DFT results

With r2SCAN+rVV10, we obtain for Ta9W4Os3Se2 (space group P4mm, #99) a calculated VBM–CBM gap of 0.00 eV.
Calculations on Sm4Fe3TiO12 (space group P-1, #2) with r2SCAN+U (remark: 4f levels left out) yield a calculated VBM–CBM gap of 1.17 eV.
In the lab, Ba2LaBiO6 (C2/m) shows a band gap of 1.6 eV (optical absorption). Calculations on Ba2LaBiO6 (space group C2/m) with HSE yield a calculated VBM–CBM gap of 3.50 eV.
With HSE, we obtain for Ba5Bi2O6I4 (space group C2/m) a calculated VBM–CBM gap of 3.86 eV.
Calculations on LaB2O4Cl (space group C2) with r²SCAN yield a calculated VBM–CBM gap of 4.95 eV.
With r²SCAN, we obtain for β-Sr2GeN2 a calculated VBM–CBM gap of 0.00 eV.
Calculations on BePO3F (space group P21, #4) with HSE yield a calculated VBM–CBM gap of 8.62 eV.
With r²SCAN, we obtain for KCu4S4 (space group Imm2, #44) a calculated VBM–CBM gap of 0.00 eV.